- beta-Ga2Se3 (Cc): HSEsol unit cell dimension a 6.644 Å, lattice constant b 11.666 Å, c lattice constant 6.621 Å, β angle 108.64 degrees; vs experimental value: a = 6.66 Å (diffraction structure determination, on the paper's own axes)